| Compound | Symmetry | System | Functional | Remark | Result | experiment |
|---|---|---|---|---|---|---|
| SiAs₂O₇ | P6₃/m, no. 176 | - | DFT-PBE | - | enthalpy of formation -1.53 eV per atom | - |
| SnSeS | Imma, no. 74 | - | PET-OMat-S (machine-learned potential) | - | enthalpy of formation -0.36 eV per atom | - |
| zincblende aluminum antimonide(110) surface | - | 8.7 Å film | DFT-PBE | doubtful: it includes the strain energy of another functional's geometry | specific surface energy 0.54 J/m2 | - |
| Mg₃ZnO₄(112̄0) surface | R3̄m, no. 166 | 6.0 Å film | MACE-MPA-0 (machine-learned potential) | - | specific surface energy 1.83 J/m2 | - |
| Hf₂ZrSn₃N₈ | C2/m, no. 12 | - | DFT-PBE | - | enthalpy of formation -0.63 eV per atom | - |
| MnP-type NiSi | Pnma | (100) surface, 15.3 Å film | DFT-PBE | - | workfunction 4.75 eV | NiSi (Pnma): work function = 4.82 eV |
| B1 barium sulfide | - | - | DFT-PBE | - | static dielectric constant 15.0 | static permittivity = 11.3 |
| hexagonal yttria | P3̄m1, no. 164 | point defect N_O (6-fold site), 11.1% N | DFT (r2SCAN) | - | total magnetic moment per cell 1 μ_B; maximum local spin moment 0.556 μ_B | - |
| B20 cobalt monosilicide(001) surface | - | 8.8 Å film | LAK | - | workfunction 4.51 eV | CoSi (P213): work function = 4.87 eV (polycrystal) |
| calcite-type indium borate | - | point defect v_In⁰, 40-atom cell, from the pure elements | vdW-DF | doubtful: it includes the strain energy of another functional's geometry | formation enthalpy 8.96 eV | - |
| GaAlB2N4 | Cm | - | DFT-PBEsol | without LO-TO splitting | highest optical phonon frequency at Γ 1016 cm-1 | - |
| A15 Ta₃Sn | - | - | PET-OMat-S (machine-learned potential) | - | mean atomic volume 18.8 Å³ per atom | volume = 18.36 Å³/atom (diffraction) |
| MgZn₂Te₃ | P3m1, no. 156 | point defect P_Te (next to 1 Mg and 3 Zn), 8.33% P | DFT (r2SCAN) | doubtful | total magnetic moment per cell 0.442 μ_B; maximum local spin moment 0.051 μ_B | - |
| InAlO₃ | Cm, no. 8 | - | DFT-PBEsol | - | electron effective mass m* 0.26 m0 | - |
| B1 lead(II) sulfide(001) surface | - | 8.8 Å film | DFT-PBE | - | specific surface energy 0.24 J/m2 | - |
| RhPt(110) surface | P4/mmm, no. 123 | 5.8 Å film | MACE-MPA-0 (machine-learned potential) | - | specific surface energy 2.05 J/m2 | - |
| HgZnSnS4 | I-4 | - | DFT-PBEsol | - | enthalpy of formation -0.45 eV per atom | - |
| tetragonal ZrOS | P4/nmm | As substituting for S, 1 in 8 | DFT-PBE | doubtful | total magnetic moment per cell 0.258 μ_B; maximum local spin moment 0.040 μ_B | - |
| NiAs-type vanadium phosphide(101̄0) surface | P6₃/mmc, no. 194 | 10.7 Å film | MACE-MPA-0 (machine-learned potential) | - | specific surface energy 1.65 J/m2 | - |
| AuCu3-type LaPd₃ | - | - | DFT-PBE | - | average Fermi velocity 7.433 10⁵ m/s | - |
| Mo₂SSe₃ | Pmn2₁, no. 31 | freestanding sheet, 1 layer | PBE+D3(BJ) | doubtful | conduction band minimum below the vacuum level 4.00 eV | - |
| face-centered cubic lanthanum(001) surface | - | 20.4 Å film | DFT-PBE | doubtful: it includes the strain energy of another functional's geometry | specific surface energy 0.75 J/m2 | - |
| B3P2Sb | P3m1 | (11-20) surface, 6.8 Å film | DFT (LDA) | - | conduction band minimum below the vacuum level 4.86 eV | - |
| AgCuGa₂O₄(112̄0) surface | P6̄m2, no. 187 | 6.0 Å film | DFT-PBEsol | - | IP 4.93 eV | - |
| HfTiN(100) surface | Cmmm, no. 65 | 13.9 Å film | revPBE | doubtful: it includes the strain energy of another functional's geometry | specific surface energy 2.10 J/m2 | - |
| MgZnTe₂(112̄0) surface | P3m1, no. 156 | 13.4 Å film | PBE0@PBE | - | calculated bandgap 3.34 eV | - |
| antimony triselenide | Pnma, no. 62 | freestanding sheet, 2 layers | rev-vdW-DF2 | - | calculated bandgap 0.70 eV | bulk Sb2Se3 (orthorhombic, Pnma): band gap = 1.2 eV (0 K, approximate) |
| SrLaCuO4 | I4mm | (100) surface, 5.7 Å film | SevenNet-l3i5 (machine-learned potential) | - | specific surface energy 1.04 J/m2 | - |
| rocksalt lithium hydride | - | - | GW (G₀W₀@PBE) | - | calculated bandgap 4.79 eV | - |
| Cs₄TlIn₃I₈ | P3̄m1, no. 164 | - | DFT-PBE | - | crystal density 4.183 g/cc; mean NN distance 3.666 angstrom; a 10.35 angstrom; unit-cell edge length c 8.962 angstrom; average nearest-neighbor distance around Tl (CN = 6) 3.608 angstrom; average nearest-neighbor distance around In (CN = 6) 3.594 angstrom | - |
| wurtzite indium arsenide(101̄0) surface | - | 7.6 Å film | DFT-PBE | - | mean NN distance 2.635 angstrom; slab thickness between the outermost nuclei 5.691 angstrom; minimum interatomic distance 2.596 angstrom | - |
| W3Mo | R-3m | (0001) surface, 3.7 Å film | DFT-PBE | - | DOS within ~0.2 eV of EF 1.056 states/eV per atom | - |